According to DFT-PBEsol, the PbCdSSe (11-20) surface [R3m] (t$_{film}$ = 4.2 Å) has a VBM depth below vacuum of 5.19 eV. According to PBE0@PBE, a sheet of SiGe5As3P3 has a VBM depth below vacuum of 6.11 eV. At the DFT-r2SCAN level, the LiBC (11-20) surface [P6$_{3}$/mmc] (t$_{film}$ = 6.9 Å) shows a VBM depth below vacuum of 4.60 eV. According to HSE06@PBE, the Al$_{4}$PAs$_{3}$ (010) surface [Cm] (t$_{film}$ = 4.0 Å) has a VBM depth below vacuum of 6.17 eV. At the PBE+D3(BJ) level, the In$_{4}$AlP$_{5}$ (100) surface [I-4] (t$_{film}$ = 18.5 Å) shows a VBM depth below vacuum of 4.39 eV. In experiments on MoS2 (2H monolayer, P63/mmc), the ionisation energy is 6.02 eV (monolayer, UPS). At the DFT (LDA) level, an ultrathin sheet of rhombohedral MoS$_{2}$ (3 monolayers) (remark: doubtful) shows a VBM depth below vacuum of 5.41 eV. According to DFT-r2SCAN, the PbSnSSe (11-20) surface [R3m] (t$_{film}$ = 6.3 Å) has a VBM depth below vacuum of 4.29 eV. At the DFT-HSE06 level, the (010) surface of GeSc2SeTe3 [Imm2] (5.8 Å film) shows a VBM depth below vacuum of 4.98 eV. At the DFT-PBEsol level, the Pb$_{3}$S$_{2}$Se (110) surface [I4/mmm] (t$_{film}$ = 6.0 Å) shows a VBM depth below vacuum of 4.36 eV. According to DFT-PBE, the CuPt-type InGaAs$_{2}$ (11-20) surface (t$_{film}$ = 4.2 Å) has a VBM depth below vacuum of 5.03 eV. In the lab, In2O3 (Ia-3) shows an ionisation energy of 8.15 eV. At the DFT-PBE level, the (0001) surface of corundum-type In2O3 [R-3c] (9.7 Å film) shows a VBM depth below vacuum of 6.52 eV. According to HSE06@PBE, the beta-GaAlO$_{3}$ (001) surface (t$_{film}$ = 22.2 Å) has a VBM depth below vacuum of 8.01 eV. At the DFT-PBE level, the SiGe$_{5}$ (100) surface [I-4m2] (H-terminated 4.0 Å slab) shows a VBM depth below vacuum of 4.86 eV. According to DFT-PBE, the Si$_{3}$Ge$_{2}$C$_{3}$ (110) surface [Fmm2] (t$_{film}$ = 9.5 Å) has a VBM depth below vacuum of 4.73 eV. At the DFT-PBE level, the GeSiO$_{4}$ (100) surface [P-42$_{1}$m] (t$_{film}$ = 4.4 Å) shows a VBM depth below vacuum of 7.88 eV. According to DFT-PBE, the NaYF$_{4}$ (11-20) surface [R-3m] (t$_{film}$ = 5.7 Å) has a VBM depth below vacuum of 7.63 eV.